- ThOs2B2 (Fddd), Zr-on-Th substitution, substituted fraction x = 1/6: PBEsol energy of substitution 1.19 eV
- silicon-II: PW91 density of electronic states g(E) within roughly 0.2 eV on either side of the Fermi level 0.352 states/eV per atom, average Fermi velocity 12.57 10⁵ m/s
- HfTiSi4(110) slab (F222), 8.5 Å slab: MACE-MPA-0 (machine-learned potential) surface energy 2.02 J/m²
- Co (cobalt), (111)-cut slab, ~10 Å thick, outermost Co replaced by Pt: PBEsol mean nearest-neighbor separation 2.435 Å, height difference Δz between the highest and lowest atoms 8.441 Å, distance from a substituted site to the nearest host atom in the film 2.655 Å
- Si7C5Ge2 (P1), neutral Ge vacancy (site 1 of 2), 28-atom cell, from the pure elements: PET-OMat-S (machine-learned potential) E_form 0.91 eV
- Sb2STe2 (R3m), neutral Te vacancy (3-fold site), 35-atom supercell, elemental reference states: r²SCAN+D3(BJ) (remark: doubtful: it includes the strain energy of another functional's geometry) E_form 1.49 eV
- Ta4As3P (C2): PBE bulk modulus 183 GPa
- GaAl (R-3m): vdW-DF-cx density of electronic states g(E) within roughly 0.4 eV on either side of the Fermi level 0.405 states/eV per atom
- Ag2Ni3Sn2 (C2/m): PBE minimum interatomic distance 2.569 Å
- zinc-blende CdSe (F-43m), In substituting for Cd, 1 in 16: PBE cell parameter a 6.224 Å, mean dopant-site bond length (CN = 4) 2.746 Å, relative variation of the volume per atom 1.116 %
- InGaAlP3(11-20) slab (P3m1), 5.9 Å slab: PBEsol ionization energy 5.47 eV
- SrCd2Sb2 (P-3m1): PBEsol enthalpy of formation -0.50 eV atom⁻¹
- Ge8S4Te3Se (Cm): GLLB-SC harmonic mean of the directional hole effective masses 0.243 m₀
- graphite (carbon) (P63/mmc), ultrathin sheet, layer count 2: HSE06 vacuum work function 4.28 eV [measured: C (graphene, P63/mmc): work function = 4.6 eV (monolayer)]
- ReFe3(0001) slab (P63/mmc), 10.0 Å slab: r²SCAN (remark: doubtful) density of electronic states g(E) within roughly 0.2 eV on either side of the Fermi level 1.165 states/eV per atom
- CoNi4Si10 (Immm): PBEsol enthalpy of formation -0.48 eV atom⁻¹
- HfZr2Ta3N6 (P-62m): PET-OMAD-S (machine-learned potential) G_Hill 151.4 GPa, Young's modulus E in the Hill approximation 383.0 GPa, highest Gamma-point phonon wavenumber of the calculated cell 659.2 cm^-1, energy of mixing ΔE_mix (reference states: ZrTaN2 and HfTaN2, both in space group P-6m2) -0.889 meV per atom
- CSi5 (C2/m): PET-OMAD-S (machine-learned potential) enthalpy of formation 0.38 eV atom⁻¹
- CoAl (cobalt aluminide) (R-3m), (10-10) surface plane, 3.9 Å slab: PBEsol magnetic moment 0.43 Bohr magnetons per atom
- zincblende gallium nitride(110) slab, 8.1 Å slab: r²SCAN calculated energy band gap 1.89 eV [measured: bulk GaN (zincblende, F-43m): band gap = 3.28 eV (0 K)]
- WFeCo2P2(100) slab (Pmn21), 5.4 Å slab: PBEsol calculated energy band gap 0.00 eV
- GeScSbSe4 (R3m): PBE+D2 (remark: doubtful: it includes the strain energy of another functional's geometry) enthalpy of formation -0.44 eV atom⁻¹
- CaRh2O4 (Fd-3m), F-on-O substitution, 6.25% F-doped: PBE total spin moment per cell 1 μB, max. atomic spin moment m_s 0.241 μB
- Sn2SSe (Amm2): r²SCAN+rVV10 volume 25.3 A^3/atom
- YInN2 (P4/mmm), (110) surface, 9.5 Å film: PBEsol (remark: doubtful) density of electronic states g(E) within roughly 0.2 eV on either side of the Fermi level 0.054 states/eV per atom
- MgZn3O4 (Amm2): PBE volume 12.9 A^3/atom
- SnSi4C3Ge2 (P3m1), (11-20) surface, 5.2 Å film: PBEsol vacuum work function 4.68 eV
- Pb2Sc2Se5 (P-3m1), I substituting for Se (next to 3 Sc), 1 in 20: rev-vdW-DF2 cell parameter a 4.017 Å, length of lattice vector c 17.19 Å, mean dopant-site bond length (CN = 3) 2.955 Å, relative variation of the volume per atom 0.934 %
- BiSbSTe2 (R3m): LDA (VWN) harmonic mean of the directional hole effective masses 0.158 m₀
- FePb2TaO6 (Fm-3m): BLYP magnetic moment 0.50 Bohr magnetons per atom
- GeSiO4(010) slab (Cmmm), 6.1 Å slab: PBEsol surface energy 0.89 J/m²
- MgCdZn2O4 (Pm): r²SCAN (remark: doubtful: it includes the strain energy of another functional's geometry) enthalpy of formation -1.80 eV atom⁻¹